First-principles data

With r²SCAN, we obtain for monoclinic Ag₂ZnSnSTe₃ (Cm, monoclinic) ((001) in-plane biaxial strain of +1%) an atomic volume of 29.8 Å³/atom.
With PBEsol, we obtain for monoclinic In₂AlPAs₂ (Pm, monoclinic) (+2% strain applied along the [001] axis) an atomic volume of 25.7 Å³/atom.
Calculations on orthorhombic Fe₅Pt₄Co (Pmmm, orthorhombic) with r²SCAN yield a magnetic moment per atom of 1.85 μB/atom.
Calculations on trigonal BaSrRh₂O₆ (P3m1, trigonal) with r²SCAN-L yield an electronic density of states near the Fermi level (within about 0.2 eV) of 0.609 states/eV per atom.
With PET-OMat-S+D3(BJ) (machine-learned potential), we obtain for monoclinic CH₃F (P2₁/c, monoclinic) an atomic volume of 9.2 Å³/atom.
With r²SCAN, we obtain for monoclinic CsIBr (Cm, monoclinic) a formation energy of -1.43 eV/atom.
Calculations on tetragonal AgCuZnSiS₄ (I-4, tetragonal) with PBEsol yield a formation energy of -0.53 eV/atom.
Calculations on tetragonal SrAl₆ (P4/mmm, tetragonal) (cell parameters taken from SrGa₆) with AM05 yield an electronic density of states near the Fermi level (within about 0.2 eV) of 0.347 states/eV per atom.
Calculations on corundum-type gallium oxide with HSE06 yield a calculated E_gap of 4.52 eV. In experiments on it, the band gap is 5.1 eV (α, corundum).
Calculations on W2FeB2 (P4/mbm) (+1% uniaxial strain along [001]) with PET-OMat-S (machine-learned potential) yield an atomic volume of 10.6 Å³/atom.
With evGW0@r²SCAN, we obtain for rhombohedral CuNbO₃ (R-3, rhombohedral) a calculated direct gap E_g,dir of 1.891 eV and a median optical excitation energy of 3.415 eV. When CuNbO3 (C2/m) is measured, the smallest direct gap is 2.09 eV (powder, diffuse reflectance).
With PBEsol, we obtain for A15 V₃Pd (+1% strain applied along the [111] axis) a calculated E_gap of 0.00 eV. In experiments on unstrained V3Pd (A15, Pm-3n), the band gap is 0 eV (a metal, no gap).
With HSE06, we obtain for 1T-VSeS (P3m1, trigonal) a calculated E_gap of 0.00 eV.
Calculations on Cu4Zn3 (Immm) (at 7.5 GPa) with r²SCAN yield a lattice parameter a of 2.608 Å, a b lattice parameter of 3.459 Å, a lattice parameter c of 18.17 Å, a mass per unit volume of 9.120 g cm⁻³, an average distance from each atom to its closest neighbor of 2.515 Å and a minimum first-shell distance around Zn of 2.505 Å.
Calculations on orthorhombic CaV₂O₄ (Cmcm, orthorhombic) with optPBE-vdW (remark: not the ground state; doubtful: it includes the strain energy of another functional's geometry) yield a formation energy of -2.70 eV/atom.
With PBEsol, we obtain for tetragonal sodium lanthanum titanate (NaLaTi₂O₆) (P4/mmm, tetragonal) ((100) in-plane biaxial strain of -2%) a calculated direct gap E_g,dir of 2.119 eV.
Calculations on rhombohedral RuCo₃GeSi₃ (R3, rhombohedral) with r²SCAN (remark: doubtful: it includes the strain energy of another functional's geometry) yield a formation energy of -0.40 eV/atom.
With PET-OMat-S (machine-learned potential), we obtain for orthorhombic FeCoNi₆B₄ (Amm2, orthorhombic) an atomic volume of 8.7 Å³/atom.
Calculations on orthorhombic In₄GaB₂P₇ (Imm2, orthorhombic) ((010) in-plane biaxial strain of +3%) with LDA (VWN) yield a calculated direct gap E_g,dir of 0.292 eV.
With PBEsol, we obtain for LaErCu2Si2 (P-3m1) a formation energy of -0.64 eV/atom.
With PBEsol, we obtain for tetragonal V₅RhIn₂ (P-4m2, tetragonal) (+4.5% shear, axes [100] and [001]) an electronic density of states near the Fermi level (within about 0.2 eV) of 0.762 states/eV per atom, an elastic strain energy of 3.685 meV/atom and a τ of 1.948 GPa.
With LAK, we obtain for orthorhombic Sn₂PbSi₅ (Cmm2, orthorhombic) (remark: doubtful: it includes the strain energy of another functional's geometry) a formation energy of 0.29 eV/atom.
Calculations on trigonal Ga₆N₃PAs₂ (P3m1, trigonal) with r²SCAN yield an electronic density of states near the Fermi level (within about 0.4 eV) of 0.072 states/eV per atom.
Calculations on SiN (Pnnm) with PBEsol yield a Θ_D (elastic) of 786.3 K.